{"formula": "gamma-CsPbI3", "sg": "No. 62", "xc": "PBE", "formation energy [eV per atom]": -1.19, "expt.": "formation enthalpy -538.9 kJ/mol (solution calorimetry in DMSO)"}
{"formula": "tetragonal ordered HfGe0.5Si0.5O4", "sg": "No. 82", "xc": "TASK", "calculated VBM–CBM gap [eV]": 5.97}
{"formula": "InCu2Sb", "sg": "P-6m2", "xc": "PBE", "θ_D from elastic constants [K]": 246.4}
{"formula": "triclinic ordered Sn0.1Ge0.2Si0.7", "sg": "No. 1", "xc": "PBE", "average electron effective mass [m_0]": 0.26}
{"formula": "orthorhombic PtSi", "sg": "Pnma", "case": "In substituting for Si, 6.25% In", "xc": "PBEsol", "lattice parameter a [Å]": 5.629, "b-axis lattice constant [Å]": 3.608, "lattice constant c [Å]": 5.963, "average bond length at the dopant site (8 nearest neighbors) [Å]": 2.741, "lattice volume change on a per-atom basis [%]": 1.642}
{"formula": "orthorhombic Au2SiP2", "sg": "No. 63", "xc": "r2SCAN", "D(E) averaged from about 0.4 eV below to about 0.4 eV above E_F [states/eV per atom]": 0.323}
{"formula": "trigonal ordered Mg0.5Cd0.25Zn0.25O", "sg": "No. 156", "xc": "PBE", "formation energy [eV per atom]": -1.88}
{"formula": "rhodochrosite (MnCO3)", "case": "Ni on the Mn site (NiMn), 1-in-8 replacement", "xc": "PBE", "lattice parameter a [Å]": 4.783, "lattice constant c [Å]": 15.65, "average bond length at the dopant site (6 nearest neighbors) [Å]": 2.129, "lattice volume change on a per-atom basis [%]": -1.603}
{"formula": "trigonal Mg3CdZn2O6", "sg": "No. 156", "xc": "PBE+D3(BJ)", "formation energy [eV per atom]": -1.97}
{"formula": "B4PN3", "sg": "P-43m", "xc": "SevenNet-l3i5 (machine-learned potential)", "bulk modulus [GPa]": 370}
{"formula": "In2GaSe4", "sg": "P3m1", "xc": "PBE+D3(BJ)", "volume [Å^3/atom]": 27.3}
{"formula": "monoclinic WIrO4(001) surface", "sg": "No. 14", "case": "5.2 Å thin film", "xc": "PBEsol", "D(E) averaged from about 0.2 eV below to about 0.2 eV above E_F [states/eV per atom]": 0.569}
{"formula": "monoclinic Sr2SbVO6", "sg": "No. 6", "xc": "PBE", "remark": "doubtful", "D(E) averaged from about 0.4 eV below to about 0.4 eV above E_F [states/eV per atom]": 0.244}
{"formula": "Cr3S4-type FeTi2S4", "sg": "C2/m", "case": "(001) surface, 10.5 Å film", "xc": "PBEsol", "D(E) averaged from about 0.2 eV below to about 0.2 eV above E_F [states/eV per atom]": 0.789, "spin polarisation of the electronic states near the Fermi level [%]": -57.02, "largest on-site spin moment [μ_B]": 2.593}
{"formula": "tetragonal Pb4SnSe5", "sg": "No. 139", "xc": "PET-OMAD-S (machine-learned potential)", "formation energy [eV per atom]": -0.51}
{"formula": "monoclinic BiSb3S3Te3", "sg": "No. 8", "case": "2D sheet, 1-layer", "xc": "PBE+D3(BJ)", "remark": "doubtful", "ionization energy [eV]": 5.22}
{"formula": "W3S5Te", "case": "neutral W vacancy (next to 5 S and 1 Te) in a sheet, 27-atom cell, from the pure elements", "xc": "r2SCAN", "remark": "doubtful: it includes the strain energy of another functional's geometry", "formation enthalpy [eV]": 5.97}
{"formula": "TlGaTe2", "sg": "I4/mcm", "case": "(101) surface, 5.3 Å film", "xc": "PBE", "ionization energy [eV]": 4.69}
{"formula": "trigonal TiS2", "sg": "No. 164", "xc": "PBE+D3(BJ)", "volume [Å^3/atom]": 17.9, "expt.": "volume 19.14 Å³/atom (diffraction)"}
{"formula": "rhombohedral ordered Sn0.5Ge0.5Se0.5Te0.5", "sg": "No. 160", "xc": "PBEsol", "frequency of the lowest Γ-point optical mode (negative values denote imaginary frequencies) [cm^-1]": 68.55}
{"formula": "tetragonal Ti2Ag(110) surface", "sg": "No. 139", "case": "12.1 Å thin film", "xc": "LDA (VWN)", "remark": "doubtful: it includes the strain energy of another functional's geometry", "surface formation energy [J/m2]": 2.20}
{"formula": "Pb5Se2Te3", "sg": "C2/m", "case": "(010) surface, 12.6 Å film", "xc": "r2SCAN", "remark": "doubtful: it includes the strain energy of another functional's geometry", "surface formation energy [J/m2]": 0.21}
{"formula": "2H-MoTe2", "sg": "P63/mmc", "case": "sheet, 1 layer", "xc": "PBEsol", "average electron effective mass [m_0]": 0.56}
{"formula": "cubic W", "sg": "No. 229", "xc": "PBEsol", "volume [Å^3/atom]": 15.7, "expt.": "volume 15.85 Å³/atom (diffraction)"}
{"formula": "TiReFeCo", "sg": "P4mm", "case": "(110) surface, 8.3 Å film", "xc": "LDA", "surface formation energy [J/m2]": 2.61}
{"formula": "Al3As2Sb", "sg": "P3m1", "case": "(11-20) surface, 10.3 Å film", "xc": "CHGNet 0.3.0 (machine-learned potential)", "surface formation energy [J/m2]": 0.36}
{"formula": "trigonal ordered WS1.25Se0.75", "sg": "No. 156", "case": "Ta on the W site (TaW) (site 4 of 4), 1-in-12 replacement", "xc": "MACE-MPA-0 (machine-learned potential)", "remark": "doubtful: it includes the strain energy of another functional's geometry", "energy of substitution [eV]": -0.63}
{"formula": "gamma-GaSe", "sg": "R3m", "case": "sheet, 1 layer", "xc": "r²SCAN+D4", "calculated VBM–CBM gap [eV]": 2.54, "expt.": "GaSe (R3m): band gap 2.3 eV (film, doped, 3 layers, 77 K, Scanning tunnelling spectroscopy)"}
{"formula": "rhombohedral ordered LiTa0.5Nb0.5O3", "sg": "No. 146", "case": "Zr on the Ta site (ZrTa), 1-in-4 replacement", "xc": "PBEsol", "energy of substitution [eV]": 1.55}
{"formula": "trigonal Te(0001) surface", "sg": "No. 152", "case": "15.9 Å thin film", "xc": "LDA", "surface formation energy [J/m2]": 0.56}
{"formula": "hexagonal Zr3O", "sg": "No. 182", "case": "neutral O vacancy defect (VO), in the zirconium-rich limit, using a cell of 24 atoms", "xc": "MACE-MPA-0 (machine-learned potential)", "formation enthalpy [eV]": 0.09}
{"formula": "Cs2HF", "sg": "R-3m", "case": "(11-20) surface, 8.8 Å film", "xc": "PBEsol+D3(BJ)", "remark": "doubtful: it includes the strain energy of another functional's geometry", "surface formation energy [J/m2]": 0.33}